First-principles data

Compound & Space group & Case & Theory & Remark & Result & expt. \\
\hline
hexagonal GaN & - & +3.6% biaxial strain in the (0001) plane & GFN1-xTB (tight binding) & - & lowest optical phonon at the zone centre (negative if imaginary) 94.73 cm⁻¹ & - \\
rhombohedral Li3Ni3TeO8 & R-3m & -0.8% biaxial strain in the (0001) plane & SevenNet-0 (machine-learned potential) & - & volume 10.2 Å³ per atom & - \\
orthorhombic WMoO6 & Cmmm & - & DFT (PBEsol) & doubtful: the gap is so narrow that the bands may be inverted & hole mass (harmonic mean over directions) 1.925 m_e & - \\
monoclinic ZrTiN2 & C2 & - & PET-OMat-S (machine-learned potential) & - & energy of formation -1.75 eV per atom & - \\
tetragonal La2FeScO6 & P4/mmm & - & HSEsol & - & calculated band gap 0.00 eV & - \\
tetragonal La2FeAlO6 & P4/mmm & at 1.5 GPa & RPBE & doubtful & net moment 0.27 μB per atom & - \\
Hf5CrN6 & P4/mmm & on the lattice of Hf5TiN6 & DFT (PBE) & - & density of states within about 0.4 eV of the Fermi level 0.316 states/eV per atom; spin polarisation near the Fermi level 7.14 %; largest spin moment on one atom 3.039 μB & - \\
monoclinic InGaSb2 & Cm & - & AM05 & - & volume 25.3 Å³ per atom & - \\
Cu2MnGaSe4 & I-4 & -1% uniaxial strain along [001] & DFT-LDA & - & net moment 0.50 μB per atom & - \\
hexagonal BeMg & P-6m2 & at 8 GPa & DFT-LDA & - & density of states within about 0.2 eV of the Fermi level 0.214 states/eV per atom & - \\
orthorhombic RhCu2Al3 & Fmm2 & - & DFT (PBEsol) & - & volume 13.8 Å³ per atom & - \\
tetragonal RbKMg2F6 & P4/mmm & -2.4% biaxial strain in the (001) plane & HSE06@PBE & - & calculated smallest direct gap 10.01 eV & - \\
TiTaCo6 & P4/mmm & +3% uniaxial strain along [100], other dimensions held & EAM (force field) & - & energy relative to the unstrained cell 7.826 meV/atom; uniaxial stress, positive in tension 6.471 GPa & - \\
fcc Ir & Fm-3m & - & r2SCAN meta-GGA & - & density of states within about 0.2 eV of the Fermi level 0.904 states/eV per atom; mean Fermi velocity 7.981 10⁵ m/s; shear modulus (Hill average) 239.5 GPa; Young's modulus (Hill average) 593.3 GPa; elastic constant C11 635.5 GPa; elastic constant C12 250.0 GPa & shear modulus = 209.86 GPa, Young's modulus = 524 GPa (annealed), C11 = 600 GPa (single crystal, 294 K), C12 = 242 GPa (single crystal, 300 K) \\
1T-TiTe2 & - & - & MS2 & - & calculated band gap 0.00 eV & band gap = 0 eV (metallic, no gap) \\
monoclinic ScAl3O6 & Cm & +1.2% biaxial strain in the (100) plane & mBJ & - & hole mass (harmonic mean over directions) 5.186 m_e & - \\
rhombohedral TaNbC2 & R-3m & +3% biaxial strain in the (0001) plane & DFT (PBE) & - & volume 11.7 Å³ per atom & - \\
monoclinic La2ScAlO6 & C2/m & -1.5% biaxial strain in the (100) plane & DFT-LDA & doubtful & hole mass (harmonic mean over directions) 1.391 m_e & - \\
trigonal YScAlN3 & P3m1 & - & DFT (PBEsol) & - & volume 11.2 Å³ per atom & - \\
AgAu3S2 & C2/m & - & PBE+D3(BJ) & - & calculated smallest direct gap 0.515 eV & - \\
spinel LiTi2O4 & Fd-3m & +1.5% biaxial strain in the (001) plane & GFN1-xTB (tight binding) & - & calculated band gap 0.00 eV & - \\
monoclinic Nb2TiVSe8 & C2/m & -0.75% biaxial strain in the (001) plane & DFT (PBEsol) & - & lattice constant a 11.11 Å; lattice constant b 6.774 Å; lattice constant c 6.431 Å; density 6.286 g/cm³; mean distance to the nearest neighbour 2.502 Å; shortest distance from Se to its first shell of neighbours 2.466 Å & - \\
orthorhombic CdHgS2 & Pmm2 & -1% biaxial strain in the (100) plane & Stillinger-Weber (force field) & - & energy relative to the unstrained cell 1.895 meV/atom; mean in-plane stress, positive in tension -1.235 GPa & - \\
orthorhombic FeCoB2 & Amm2 & - & DFT (PBE) & - & lattice constant a 3.002 Å; lattice constant b 2.869 Å; lattice constant c 7.310 Å; density 7.194 g/cm³; mean distance to the nearest neighbour 1.967 Å; shortest distance from B to its first shell of neighbours 1.836 Å & - \\